Computed values

Crystal  Symmetry  System  Theory  Remark  Result  experiment
SnSi2O6  C2  -  PBE0  -  calculated min. direct gap 6.010 eV  -
CdZnSeTe  Pmm2  (100) in-plane biaxial strain of -2.4%  DFT-PBE  without LO-TO splitting  highest Γ-point phonon frequency 184 cm⁻¹  -
GePb6C7  R3m  -  rev-vdW-DF2  -  V/N 17.8 Å³/atom  -
Cu2SSe  P3m1  -  DFT-r2SCAN  -  average DOS within approximately ±0.4 eV of the Fermi level 0.319 states/eV per atom  -
Al4Te2SeS  P3m1  uniaxial strain ∥ [1-100]: +2%, transverse dimensions constant  GLLB-SC  -  average electron effective mass 0.44 m₀  -
HfTi7Si8  Pm  -1.5% biaxial strain in the (001) plane  PET-OMat-S (machine-learned potential)  -  V/N 15.0 Å³/atom  -
anatase TiO2  I41/amd  -  GW (G₀W₀@PBEsol)  -  calculated E_gap 3.68 eV  band gap 3.2 eV (anatase, bulk)
NiAlF5 (nickel aluminum fluoride)  C2/m  (001) in-plane biaxial strain of -0.8%  CHGNet 0.3.0 (machine-learned potential)  -  E_strained − E_unstrained 1.089 meV/atom; half-trace of the in-plane stress tensor (compression negative) -1.861 GPa  -
Bi2TiAlO6  P4/mmm  -  DFT-PBEsol  -  average DOS within approximately ±0.2 eV of the Fermi level 0.280 states/eV per atom  -
Pb3SiGe4  P3m1  -  DFT-r2SCAN  -  average DOS within approximately ±0.2 eV of the Fermi level 0.103 states/eV per atom  -
TiRu3CN3  P3m1  -  PET-OMat-S (machine-learned potential)  -  formation energy per atom 0.14 eV atom⁻¹  -
Cd3Zn3S5Se  P3m1  -  DFT (LDA)  -  mh* (harmonic average over directions) 0.306 m₀  -
La3GdPt4Bi4 intermetallic  P-43m  uniaxially strained by +1.5% along [001]  DFT-PBE  -  calculated E_gap 0.00 eV  -
SnGeO4  Pmn2_1  uniaxial strain ∥ [100]: +1.5%, transverse dimensions constant  revPBE+D3  -  average electron effective mass 0.15 m₀  -
TaSbO5  I4mm  -  DFT-PBEsol  -  softest optical mode frequency at q = 0 (negative if unstable) -149.6 cm⁻¹; relative permittivity εr (electronic contribution, averaged over directions) 3.559; n_avg (long-wavelength limit, mean over directions) 1.887  -
TiMo2ReS8 (titanium molybdenum rhenium sulfide)  Pmm2  -  DFT (LDA)  doubtful: it includes the strain energy of another functional's geometry  formation energy per atom -0.99 eV atom⁻¹  -
FeSi-type ruthenium monosilicide  -  (110) in-plane biaxial strain of -0.75%  DFT-PBE  doubtful: the gap is so narrow that the bands may be inverted  average electron effective mass 1.00 m₀  -
PtAg  P4/mmm  -  PET-OMAD-S (machine-learned potential)  -  G_VRH 57.08 GPa; VRH Young's modulus 155.0 GPa; second-order elastic constant C11 323.8 GPa; second-order elastic constant C12 94.15 GPa; second-order elastic constant C13 146.4 GPa; second-order elastic constant C33 220.5 GPa  -
RuTiO4 (ruthenium titanium oxide)  Cmmm  -  revPBE  -  average DOS within approximately ±0.2 eV of the Fermi level 0.573 states/eV per atom; spin polarization near the Fermi level -37.40 %; maximum atom-resolved spin moment 0.890 μB  -
TiW intermetallic  Cmmm  -  PET-MAD-S 1.6 (machine-learned potential)  -  V/N 16.1 Å³/atom  -
lead selenide (PbSe)  I4/mmm  -  rev-vdW-DF2  -  average electron effective mass 0.12 m₀  PbSe (Fm-3m): electron mass 0.3 m_e (average weighted mass)
Sn2PbSiO8  C2  -  MACE-MPA-0+D3(BJ) (machine-learned potential)  -  softest optical mode frequency at q = 0 (negative if unstable) 52.29 cm⁻¹  -
Cs2FCl  R-3m  (0001)-plane biaxial strain: +2.4%, cell clamped out of plane  DFT-PBE  -  calculated min. direct gap 4.914 eV  -
barium selenide (BaSe)  Fm-3m  fixed BaTe cell  DFT-PBE  -  relative permittivity εr (electronic contribution, averaged over directions) 4.969; n_avg (long-wavelength limit, mean over directions) 2.229; birefringence (ne − no) 0.000  unstrained BaSe (B1, Fm-3m): refractive index 2.268 (at 589 nm); unstrained BaSe (rock-salt, Fm-3m): electronic permittivity 4.97
titanium orthosilicate (TiSiO4)  Cmmm  -  WC  -  calculated min. direct gap 1.066 eV  -
InAlSb2 (indium aluminum antimonide)  Cm  (100) in-plane biaxial strain of -0.5%  LDA (VWN)  -  calculated E_gap 0.00 eV  -
t-hafnium oxide  -  (001) in-plane biaxial strain of -3.6%  DFT (LDA)  -  calculated min. direct gap 4.508 eV  unstrained HfO2 (monoclinic, P21/c): smallest direct gap 5.61 eV (powder, 300 K, diffuse reflectance)
NaAu4Sb2 (sodium gold antimonide)  R-3m  -  PET-OMAD-S (machine-learned potential)  without LO-TO splitting  highest Γ-point phonon frequency 147 cm⁻¹  -
NaKNb2O6 (sodium potassium niobium oxide)  R3  -  DFT-PBE  -  average electron effective mass 0.69 m₀  -
ZrMoS4 (zirconium molybdenum sulfide)  Cm  -  r²SCAN+rVV10  doubtful: it includes the strain energy of another functional's geometry  formation energy per atom -1.22 eV atom⁻¹  -
SnSiO4  P2_1  fixed GeSiO4 cell  HSE06@PBE  -  calculated min. direct gap 4.321 eV  -
WCoSi  Pnma  -  DFT-PBEsol  -  formation energy per atom -0.45 eV atom⁻¹  -